Calculated properties

r²SCAN run on Mg2ZnF6 [#136] finished: magnetic moment = 0.0 Bohr magnetons per atom
r2SCAN+rVV10 run on Na4Zr3S14 [#15] finished: formation energy from the elements = -1.2 eV per atom
r²SCAN run on VO2F [#9] finished: static relative permittivity = 17
r²SCAN run on LaRe2Si2 [#74] finished: magnetic moment = 0.0 Bohr magnetons per atom
G0W0@r2SCAN, before the exciton run on LiLuZnN2 [#156] finished: one-shot GW bandgap before subtracting the exciton binding energy = 2.88 eV
HSE run on perovskite LaRhO3 finished: theoretical Eg (direct) = 2.13 eV [measured: band gap 1.35 eV]
r²SCAN run on CaBeAsF [#129] finished: crystal density = 3.83 g/cm^3, formation energy ΔEcp relative to the most competing phases = -14 meV per atom, cohesive energy = 4.49 eV per atom
r2SCAN+rVV10 with independent particles and r2SCAN+rVV10's gap run on RbGeBr3 [#160] finished: ion-clamped dielectric constant within the independent-particle approximation (IPA) = 5.88, polarization anisotropy of the absorption onset = 0.11 eV
r²SCAN run on ZnBe2N2 [I4/mmm] finished: maximum eigenvalue of the hole effective-mass tensor = 1.18 mₑ, VB1–VB2 splitting at the VBM = 0.00 eV, smallest splitting between the lowest and next conduction bands near the conduction band minimum = 3.69 eV, minimum splitting between the top two valence bands near the VBM = 0.00 eV
r²SCAN run on Ca2Tl [#194], wavelength: 300, thickness: 10 finished: smallest principal value of ħω_p = 2.45 eV, ratio of the second-largest to the largest principal plasma energy = 0.62, optical reflectivity at a wavelength of 300 nm = 43 %, localized surface plasmon resonance quality factor −ε1/ε2 at 300 nm = 0.27, CIELAB L* = 81, colour coordinate a* = 0.00
r2SCAN+rVV10 run on TlBiSF2 [#156] finished: theoretical E_gap = 2.3 eV
r2SCAN+rVV10 run on α-Hg2MoO4 finished: electron DOS mass = 2.57 mₑ, electron effective mass in the lightest direction = 0.26 mₑ, effective electron mass mn* in the direction of largest mass = 3.47 mₑ, CB to CB+1 separation ΔE at the CBM k-point = 0.29 eV, density of states effective mass of holes mdh = 1.07 mₑ, lowest hole effective mass in any crystal direction = 0.40 mₑ
r²SCAN run on KLaCdO3 [#160] finished: magnetic moment = 0.0 Bohr magnetons per atom
HSE06+D3 run on Hf5Se2S13 [#11] finished: magnetic moment = 0.0 Bohr magnetons per atom
anisotropic Eliashberg theory in PBEsol run on TlPb3Se3S [#221] finished: critical temperature within the anisotropic Migdal–Eliashberg formalism = 5.7 K
r²SCAN run on LaRe2Ga2C [#123] finished: formation energy from the elements = -0.4 eV per atom
r2SCAN, of the electrons alone, at long wavelengths run on NdNbO4 [#14] finished: index of refraction (n) = 2.207, birefringence δ = 0.079
r²SCAN run on SnS [#198] finished: atomic volume = 28 Å³/atom [measured: SnS (Pnma): volume 24.19 Å³/atom (diffraction)]
PBEsol with the coupling to phonons run on BaMoOsP2 [#119] finished: γ = 15.26 mJ/(mol K²)
r2SCAN+rVV10 run on TlVS3 [#36] finished: crystal density = 5.33 g/cm^3, formation energy ΔEcp relative to the most competing phases = 75 meV per atom, cohesive energy = 4.04 eV per atom, N(EF) = 0.06 per eV per atom
r2SCAN+rVV10 run on LiLaSiS4 [#40] finished: electron DOS mass = 1.13 mₑ, electron effective mass in the lightest direction = 0.89 mₑ, effective electron mass mn* in the direction of largest mass = 2.12 mₑ, CB to CB+1 separation ΔE at the CBM k-point = 0.48 eV, density of states effective mass of holes mdh = 1.45 mₑ, lowest hole effective mass in any crystal direction = 1.08 mₑ
rev-vdW-DF2 run on WB2Se3S [P3m1] finished: formation energy from the elements = -0.4 eV per atom
r²SCAN run on YCd2In [P4/mmm] finished: minimum over directions of the r2SCAN phonon-limited resistivity ρ at 300 K = 19.07 μΩ cm, resistivity anisotropy ρ_max/ρ_min (r2SCAN) = 1.08, r2SCAN electron-phonon resistivity at 77 K in the Ziman approximation = 4.21 μΩ cm, r2SCAN phonon-limited TCR at 300 K = 0.34 % per K, Drude relaxation time at 300 K (r2SCAN) = 7.7 fs, ħω_p (r²SCAN) = 5.66 eV
DD-r2SCANH with spin-orbit coupling run on CsKCu2O2 [#38] finished: minimum direct energy gap less the fundamental gap with the dielectric-dependent hybrid DD-r²SCANH = 0.06 eV